Task: estimate the r2SCAN, for the best-conducting or the mean polarisation result for Ta4CN3 [Pm-3m, no. 221] (remark: above a zero of ε1 at 4.06 eV that is too damped to count).
Answer: energy of the lowest-lying plasmon mode for the most conducting or the mean polarization 20.17 eV

Task: estimate the linear response in r2SCAN result for Be2Al [Fd-3m] (spin-orbit: if heavy).
Answer: EPC constant λ 0.61

Task: estimate the r2SCAN result for VO(SO4) [P21/c].
Answer: total magnetic moment per atom 0.14 μB/atom

Task: estimate the G0W0@r2SCAN result for NaMg2AlS4 [Pmn2_1, no. 31].
Answer: theoretical G0W0+SOC direct band gap 5.72 eV and theoretical offset of the smallest direct gap above the band gap in G0W0 with SOC 0.06 eV

Task: estimate the r2SCAN result for BaAgCuSiSe4 [Cc, no. 9].
Answer: mean atomic volume 25.9 Å3/atom

Q: What does r2SCAN give for ScTiCN [R3m]?
A: The mass density is 4.57 g/cm3, the E_coh per atom is 6.72 eV per atom and the total density of states (TDOS) at EF is 0.089 per eV per atom.

Q: What does r2SCAN give for Pd5Te4 [Pmm2, no. 25]?
A: The mass density is 8.35 g/cm3, the energy relative to the most stable decomposition products is 107 meV/atom, the E_coh per atom is 3.57 eV per atom and the total density of states (TDOS) at EF is 0.83 per eV per atom.

Q: What does r2SCAN+U give for Cu2FeAlO4 [P-3m1]?
A: The theoretical Eg (direct) is 1.49 eV.

Task: estimate the r2SCAN+U+rVV10 result for manganese hexafluorozirconate [R-3, no. 148].
Answer: rigidity modulus 20 GPa and tensile modulus 44 GPa

Task: estimate the r2SCAN result for AcRh3O6 [C2/m, no. 12].
Answer: rigidity modulus 60 GPa and tensile modulus 157 GPa

Q: What does r2SCAN+rVV10 give for KBa2SrPOTe [Imm2, no. 44]?
A: The K0 is 35 GPa.

Task: estimate the Boltzmann equation in r2SCAN+U result for FeAl3O6 [R3] (temperature: 300, grain: 20) (remark: without scattering by spins).
Answer: r2SCAN+U BTE lattice thermal conductivity κ_lat at 300 K, averaged over x, y and z 18.50 W/m-K, lowest directional κL at 300 K (r2SCAN+U, phonon BTE) 18.28 W/m-K, κ_lat anisotropy ratio (max/min) at 300 K from BTE calculations using r2SCAN with a Hubbard U correction 1.04 and orientationally averaged lattice contribution to the thermal conductivity for a crystallite size of 20 nm at 300 K (DFT+U, r2SCAN functional) 6.0 W/m-K

Task: estimate the r2SCAN+rVV10 result for Y3C12P2 [R-3m, no. 166].
Answer: E_f -0.48 eV per atom

Q: What does HSE06 give for NaAl3(N3)N3 [Pmn21]?
A: The theoretical Eg (direct) is 4.27 eV.

Task: estimate the r2SCAN+U result for K4NaCaNi6O12 [P1].
Answer: mean atomic volume 14.2 Å3/atom

Q: What does r2SCAN+rVV10 give for Mg2SnTe4 [I-4, no. 82]?
A: The K0 is 28 GPa.

Q: What does r2SCAN give for the (20-1) surface of CaV2O6 [C2/m]?
A: The surface energy per unit area is 0.62 J m⁻².

Task: estimate the r2SCAN result for TiCo6Be2Ga3 [Immm].
Answer: E_f -0.26 eV per atom

Q: What does Boltzmann equation in PET-MAD, on a structure that the potential relaxed and DFT didn't give for MgTiTeO6 [P312, no. 149] (temperature: 300)?
A: The off-diagonal share of the lattice thermal conductivity at 300 K in an MLIP-based BTE calculation is 4.03 %, the four-phonon scattering rate normalized to the total rate for heat-carrying phonons at 300 K (BTE with MLP force constants) is 4.7 %, the phonon mean free path at 50% cumulative lattice thermal conductivity at 300 K (BTE, machine-learning potential) is 29.2 nm, the 300 K lattice thermal conductivity (LTC) along a from the Peierls–Boltzmann equation using a machine-learned potential is 8.07 W/m-K, the bb component of the lattice thermal conductivity tensor at 300 K (BTE with MLIP force constants) is 8.07 W/m-K and the c-axis phonon thermal conductivity κph at T = 300 K (Boltzmann transport equation, MLFF) is 4.80 W/m-K.

Q: What does r2SCAN+rVV10 give for the Cs2KTlF6(111) surface [Fm-3m, no. 225]?
A: The surface energy per unit area is 0.42 J m⁻².

Q: What does r2SCAN give for the Li2Ti3Sb3(10-11) surface [P6_3/mcm, no. 193]?
A: The surface energy per unit area is 0.64 J m⁻².

Q: What does HSE06 give for BaLa2CoS5 [I4/mcm, no. 140]?
A: The theoretical Eg (direct) is 2.50 eV and the theoretical Eg (with SOC) is 2.44 eV.

Task: estimate the r2SCAN+rVV10 with the gap of HSE06, with independent particles result for AgBi8Cu7O8Se2S6 [Pm].
Answer: thin-film extinction coefficient (k) at λ = 248 nm 1.61 and n (film, λ = 248 nm) 2.82

Task: estimate the Meep, on r2SCAN with the gap of HSE06 result for Y2Ag7O2Br7Cl2 [I4/mmm].
Answer: extinction ratio of the wire grid at 193 nm 34.9 dB and wire-grid transmittance T at λ = 193 nm 29 %

Q: What does r2SCAN give for scheelite-type yttrium orthoarsenate?
A: The mass density is 5.41 g/cm3, the energy relative to the most stable decomposition products is 7 meV/atom and the E_coh per atom is 5.67 eV per atom.
When YAsO4 (chernovite, I41/amd) is measured, the density is 4.866 g/cm³ (single crystal, calculated from X-ray cell).

Q: What does r2SCAN give for Tl2Ga4Te9 [P4/m, no. 83]?
A: The static dielectric constant ε0 is 30.7.

Q: What does HSE06 give for fergusonite neodymium orthoniobate (remark: 4f levels left out)?
A: The theoretical band gap is 5.28 eV.

Task: estimate the r2SCAN result for trigonal zirconium tungstate.
Answer: mean atomic volume 16.0 Å3/atom
In experiments on ZrW2O8 (P213), the volume is 17.44 Å³/atom (diffraction).

Q: What does r2SCAN give for AgNi4O5 [C2/m, no. 12]?
A: The net magnetization is 0.00 T, the magnitude of the spin polarisation of the Fermi-level density of states is 0.00 % and the energetic preference for ferromagnetism over the lowest-lying alternative ordering is -72 meV per magnetic atom.

Task: estimate the r2SCAN result for TiGa3 [Pm-3m, no. 221].
Answer: total magnetic moment per atom 0.00 μB/atom

Q: What does HSE06 give for strontium metatantalate [P4/mmm, no. 123] (carriers: electrons)?
A: The HSE06 electron effective mass along the lightest direction is 0.30 m0, the effective mass m* of electrons along the axis of largest mass from the HSE06 hybrid functional is 6.73 m0, the assured conduction-band density of states effective mass at the HSE06 level is 0.76 m0, the electron complexity factor (HSE06) is 2.2, the assured electron Fermi-surface complexity factor Nv*K* at the HSE06 level is 2.2 and the HSE06 minimum direct CB1–CB2 splitting near the CBM is 0.08 eV.

Task: estimate the r2SCAN+U result for Tl2TiO3 [Pnma, no. 62] (temperature: 300).
Answer: r²SCAN+U Boltzmann transport lattice thermal conductivity κ_lat along [001] at 300 K 0.88 W/m-K